First-principles data

Q: What does rigid-ion Morse (force field) give for O8Si3Ti (space group C2/m, #12)?
A: The cell volume per atom is 9 Å^3/atom.

Q: What does rigid-ion Morse (force field) give for NiO (space group R-3m) (+3% biaxial strain in the (0001) plane)?
A: The cell volume per atom is 10 Å^3/atom.
Measurements on unstrained NiO (Fm-3m) find a volume of 9.11 Å³/atom (diffraction).

Q: What does DFT (LDA) give for lead telluride (PbTe) (space group P6_3/mmc, #194) ((0001) in-plane biaxial strain of -4.5%)?
A: The cell volume per atom is 31 Å^3/atom.
Experiment gives unstrained PbTe (Fm-3m) a volume of 29.18 Å³/atom (diffraction).

Task: estimate the PET-MAD-S 1.6 (machine-learned potential) result for niobium phosphide (NbP) (space group P6_3/mmc, #194) (remark: doubtful: it relaxed to a cell whose proportions differ from the given one's by over 8%).
Answer: cell volume per atom 16 Å^3/atom

Q: What does DFT-PBEsol give for AsLiN4NaP (space group I-4, #82)?
A: The cell volume per atom is 11 Å^3/atom.

Task: estimate the optB88-vdW result for tantalum diselenide (TaSe2) (space group P6_3/mmc, #194).
Answer: cell volume per atom 23 Å^3/atom
When it is measured, the volume is 21.58 Å³/atom (diffraction).

Q: What does DFT-r2SCAN give for As2BaCuRu (space group I-4m2, #119) ((001) in-plane biaxial strain of +1%)?
A: The cell volume per atom is 22 Å^3/atom.

Q: What does DFT-PBE give for ordered Zr0.5Ti0.5Ge (space group R-3m, #166) (-0.8% [0001] uniaxial strain)?
A: The cell volume per atom is 19 Å^3/atom.

Task: estimate the PET-MAD-S 1.6 (machine-learned potential) result for ZrSiN2 (space group P4/mmm).
Answer: cell volume per atom 11 Å^3/atom

Task: estimate the SevenNet-0+D3(BJ) (machine-learned potential) result for HfSn3O8 (space group C222) (-0.75% biaxial strain in the (001) plane).
Answer: cell volume per atom 14 Å^3/atom

Q: What does PET-OMAD-S+D3(BJ) (machine-learned potential) give for chalcopyrite zinc tin phosphide (space group I-42d, #122) ((100) in-plane biaxial strain of +2.4%)?
A: The cell volume per atom is 22 Å^3/atom.

Q: What does DFT-r2SCAN give for CuGeInSe4 (space group I-4, #82) ((001) in-plane biaxial strain of -1%)?
A: The cell volume per atom is 26 Å^3/atom.

Task: estimate the DFT-PBE result for ordered Mg0.5Zn0.5Te (space group P3m1, #156).
Answer: cell volume per atom 32 Å^3/atom

Q: What does PET-OMAD-S (machine-learned potential) give for Au4HfS4 (space group I-42m, #121)?
A: The cell volume per atom is 22 Å^3/atom.

Task: estimate the MACE-MPA-0 (machine-learned potential) result for Pb2ZrTiO6 (space group Amm2) (+1.5% biaxial strain in the (001) plane).
Answer: cell volume per atom 15 Å^3/atom

Task: estimate the DFT-PBE result for Bi2TiAlO6 (space group I4/m) (at 12 GPa).
Answer: cell volume per atom 11 Å^3/atom

Task: estimate the SevenNet-0 (machine-learned potential) result for zinc-blende GaAs (space group F-43m) (-2% biaxial strain in the (001) plane).
Answer: cell volume per atom 23 Å^3/atom
Experiment gives unstrained GaAs (F-43m) a volume of 22.59 Å³/atom (diffraction).

Q: What does DFT (LDA) give for Ga6Se7 (space group P2_1/m, #11) (pressure: 2 GPa)?
A: The cell volume per atom is 20 Å^3/atom.

Task: estimate the PET-MAD-S 1.6 (machine-learned potential) result for WGe2 (space group I4/mmm) (at 4.5 GPa).
Answer: cell volume per atom 15 Å^3/atom

Task: estimate the DFT-PBE result for cubic strontium titanate (space group Pm-3m, #221) ((001) in-plane biaxial strain of +2%).
Answer: cell volume per atom 13 Å^3/atom
As measured, unstrained SrTiO3 (Pm-3m) has a volume of 11.91 Å³/atom (diffraction).

Q: What does MACE-MPA-0 (machine-learned potential) give for zinc-blende ZnS (space group F-43m, #216)?
A: The cell volume per atom is 20 Å^3/atom.
Experiment gives it a volume of 19.84 Å³/atom (diffraction).

Task: estimate the DFT-PBEsol result for Al6P3As2Sb (space group P3m1).
Answer: cell volume per atom 23 Å^3/atom

Task: estimate the SevenNet-l3i5 (machine-learned potential) result for In2Lu3P5 (space group C2/m, #12).
Answer: cell volume per atom 21 Å^3/atom

Task: estimate the MS2 result for AlMg2Tl (space group F-43m, #216).
Answer: cell volume per atom 22 Å^3/atom

Q: What does PET-OMAD-S (machine-learned potential) give for rhombohedral lanthanum aluminate (space group R-3c, #167)?
A: The cell volume per atom is 11 Å^3/atom.
When it is measured, the volume is 11.05 Å³/atom (diffraction).

Task: estimate the DFT-PBE result for Hf4ZrN5 (space group R-3m) (-1.5% biaxial strain in the (0001) plane).
Answer: cell volume per atom 12 Å^3/atom

Q: What does DFT (LDA) give for boron nitride (BN) (space group Fmm2, #42) (-1% [010] uniaxial strain)?
A: The cell volume per atom is 9 Å^3/atom.
Experiment gives unstrained BN (F-43m) a volume of 5.91 Å³/atom (diffraction).

Task: estimate the DFT-PBEsol result for Co3Rh3Ru2 (space group P3m1, #156) ((0001) in-plane biaxial strain of +2%).
Answer: cell volume per atom 13 Å^3/atom

Q: What does DFT-PBE give for hexagonal BaTiS3 (space group P63/mmc) (at 4.5 GPa)?
A: The cell volume per atom is 21 Å^3/atom.
Experiment gives BaTiS3 (P63/mmc) at ambient pressure a volume of 22.92 Å³/atom (diffraction).

Task: estimate the MACE-MPA-0 (machine-learned potential) result for barium indate (Ba2In2O5) (space group I4/mmm, #139).
Answer: cell volume per atom 18 Å^3/atom
When Ba2In2O5 (Ima2) is measured, the volume is 16.97 Å³/atom (diffraction).

Q: What does DFT-r2SCAN give for ordered Si0.75Sn0.25 (space group P-4m2, #115) ((001) in-plane biaxial strain of +0.8%)?
A: The cell volume per atom is 24 Å^3/atom.

Task: estimate the DFT-PBE result for ordered Sn0.5Si0.5O2 (space group P2_1, #4).
Answer: cell volume per atom 18 Å^3/atom